PBE run on Co2YSi2 (space group I4/mmm) finished: average volume per atom = 15 Å^3/atom
PET-OMat-S (machine-learned potential) run on NiCo2Si6 (space group P-3m1) finished: average volume per atom = 13 Å^3/atom
PET-OMAD-S (machine-learned potential) run on Hg3SeTe2 (space group P3m1), -3.6% uniaxial strain along [0001] finished: average volume per atom = 32 Å^3/atom
PBE run on SnMo2CGe2 (space group P3m1) finished: average volume per atom = 16 Å^3/atom
PET-OMat-S (machine-learned potential) run on Co2Ge (space group Pnma), uniaxial [100] strain of -2.25% finished: average volume per atom = 11 Å^3/atom
r2SCAN+rVV10 run on Al2B4N5As (space group Cm) (remark: doubtful: the cells may differ in a second way, such as a distortion that only some of them made, so their differences needn't come from the stated change) finished: average volume per atom = 9 Å^3/atom
PBE+D3(BJ) run on Nb2MoReS8 (space group Pmm2), uniaxial [100] strain of +0.8% finished: average volume per atom = 18 Å^3/atom
PBEsol run on Sc2O3 (space group R-3) finished: average volume per atom = 12 Å^3/atom; vs expt.: Sc2O3 (Ia-3): volume = 11.89 Å³/atom (296 K, diffraction)
PBEsol run on RuCo2Si6 (space group P-3m1) finished: average volume per atom = 13 Å^3/atom
PET-OMat-S (machine-learned potential) run on FeB-type HfSi, +1.2% (100) biaxial strain finished: average volume per atom = 17 Å^3/atom; vs expt.: unstrained HfSi (Pnma): volume = 16.97 Å³/atom (diffraction)
PBEsol run on Fe6GaBi (space group P-6m2), NM calculation finished: average volume per atom = 12 Å^3/atom
MACE-MPA-0 (machine-learned potential) run on Cu3Sn (space group Pmmn), under 9 GPa finished: average volume per atom = 13 Å^3/atom; vs expt.: Cu3Sn (Pmmn) at ambient pressure: volume = 14.05 Å³/atom (diffraction)
PBE run on Sr2HfTiO6 (space group P4/mmm), at 6 GPa finished: average volume per atom = 13 Å^3/atom
PET-OMAD-S (machine-learned potential) run on TaRu2Al (space group P4/mmm), uniaxial [100] strain of -1.5% finished: average volume per atom = 14 Å^3/atom
PBEsol run on Hf2AlB2 (space group Cmmm) finished: average volume per atom = 13 Å^3/atom
PET-OMat-S (machine-learned potential) run on ordered MnZr0.5Ti0.5O3 (space group R3), uniaxial [1-100] strain of +1.5% finished: average volume per atom = 12 Å^3/atom
r2SCAN run on InGaPAs (space group R3m) finished: average volume per atom = 24 Å^3/atom
MACE-MPA-0 (machine-learned potential) run on WTiO4 (space group Cmmm) (remark: doubtful: it relaxed to a cell whose proportions differ from the given one's by over 8%) finished: average volume per atom = 12 Å^3/atom
PBE run on ZrMoN2 (space group P-6m2), +3% biaxial strain in the (0001) plane finished: average volume per atom = 12 Å^3/atom
MACE-MPA-0+D3(BJ) (machine-learned potential) run on MgSiP2O8 (space group Amm2) finished: average volume per atom = 10 Å^3/atom
PET-OMat-S (machine-learned potential) run on PdNi3Si8 (space group Cmmm) finished: average volume per atom = 14 Å^3/atom
PBE run on NiAg (space group R-3m) finished: average volume per atom = 14 Å^3/atom
PBEsol run on FeMnNi2 (space group F-43m) (remark: not the ground state) finished: average volume per atom = 11 Å^3/atom
SevenNet-l3i5 (machine-learned potential) run on BaPbRu2O6 (space group P4/mmm) finished: average volume per atom = 13 Å^3/atom
GFN1-xTB (tight binding) run on ordered In0.5Ga0.5N (space group P-4m2) finished: average volume per atom = 15 Å^3/atom
rVV10 run on MgGe2SnO5 (space group P3m1) finished: average volume per atom = 15 Å^3/atom
LDA run on TiSi (space group Cmmm) finished: average volume per atom = 14 Å^3/atom
PET-OMAD-S (machine-learned potential) run on CuGaSTe (space group I212121), -1.6% (010) biaxial strain finished: average volume per atom = 22 Å^3/atom
r2SCAN run on MgLa2BiO6 (space group R-3), under 8 GPa finished: average volume per atom = 13 Å^3/atom
SevenNet-l3i5 (machine-learned potential) run on Nb2WVO8 (space group Cmm2) finished: average volume per atom = 12 Å^3/atom
PBE run on ordered Sn0.5Ge0.5Si2N4 (space group Pm) finished: average volume per atom = 12 Å^3/atom
r2SCAN run on Ti2NbTa2C5 (space group R3m), uniaxial [0001] strain of -2.25% finished: average volume per atom = 11 Å^3/atom